DFT results

With DFT (r2SCAN), we obtain for MgFePdPt in F-43m a V/N of 15 Å3/atom.

With DFT (r2SCAN), we obtain for V2IrC in R-3m a V/N of 11 Å3/atom.

With r2SCAN+rVV10, we obtain for CaCm2Te4 in P2/m a V/N of 35 Å3/atom.

With DFT (r2SCAN), we obtain for Ag4Al5 in C2/m a V/N of 16 Å3/atom.

Calculations on AgTe2 in Pnnm with r2SCAN+rVV10 yield a V/N of 29 Å3/atom.

With r2SCAN+U, we obtain for Fe2OF3 in Amm2 a V/N of 12 Å3/atom.

Calculations on BaTc2F11 in I4/mcm with DFT (r2SCAN) yield a V/N of 17 Å3/atom.

With DFT (r2SCAN), we obtain for PbAlRuO6 in P-31c a V/N of 11 Å3/atom.

With DFT (r2SCAN), we obtain for Y3Sc in P-6m2 a V/N of 32 Å3/atom.

Calculations on Sc3TaN4 in Cmmm with DFT (r2SCAN) yield a V/N of 11 Å3/atom.

With r2SCAN+U, we obtain for RbCe(SO4)2·H2O in P21/c a V/N of 14 Å3/atom. As measured, it has a volume of 13.59 Å³/atom (296 K, diffraction).

With DFT (r2SCAN), we obtain for HfPdCuIn in F-43m a V/N of 17 Å3/atom.

With DFT (r2SCAN), we obtain for Sr2Au5Al3 in Ibam a V/N of 22 Å3/atom.

Calculations on SrCo2GeP in I4mm with DFT (r2SCAN) yield a V/N of 17 Å3/atom.

Calculations on YbSi2O2N2 in P1 with DFT (r2SCAN) yield a V/N of 12 Å3/atom.

Calculations on Zr2V3Si4 in P21/c with DFT (r2SCAN) yield a V/N of 15 Å3/atom.

Calculations on V12AlSn3 in Pmmm with DFT (r2SCAN) yield a V/N of 15 Å3/atom.

With r2SCAN+U, we obtain for V2O3F3 in C2 a V/N of 12 Å3/atom.

Calculations on La2Pa2Te7 in Imm2 with r2SCAN+rVV10 yield a V/N of 32 Å3/atom.

With DFT (r2SCAN), we obtain for Fe5CoAl6 in P2/m a V/N of 12 Å3/atom.

With r2SCAN+rVV10, we obtain for C3H4F3NO in P21/c a V/N of 10 Å3/atom. In the lab, it shows a volume of 10.55 Å³/atom (141 K, diffraction).

With r2SCAN+rVV10, we obtain for Cs5PtSb2 in R-3m a V/N of 43 Å3/atom.

Calculations on Mg3Ru3Ga2B in P-62m with DFT (r2SCAN) yield a V/N of 14 Å3/atom.

With r2SCAN+U, we obtain for Mg14MnTiO16 in Pmmm a V/N of 10 Å3/atom.

Calculations on Sr3Zn2In9 in Immm with DFT (r2SCAN) yield a V/N of 27 Å3/atom.

With r2SCAN+U, we obtain for Ra2MgPuO6 in Fm-3m a V/N of 15 Å3/atom.

With DFT (r2SCAN), we obtain for Ni4IrPt3 in C2/m a V/N of 13 Å3/atom.

Calculations on RbZnPuTe3 in Cmcm with r2SCAN+rVV10 yield a V/N of 35 Å3/atom.

Calculations on Li2Ca in Fd-3m with DFT (r2SCAN) yield a V/N of 28 Å3/atom. As measured, Li2Ca (Fd-3m) has a volume of 28.94 Å³/atom (diffraction).

With DFT (r2SCAN), we obtain for LaSc5Al3 in P6_3/mcm a V/N of 23 Å3/atom.

With DFT (r2SCAN), we obtain for tantalum dioxide in I4_1/amd a V/N of 12 Å3/atom. Experimentally, TaO2 (I41/a) has a volume of 11.31 Å³/atom (diffraction).

Calculations on VMo14Cr in P4/mmm with DFT (r2SCAN) yield a V/N of 15 Å3/atom.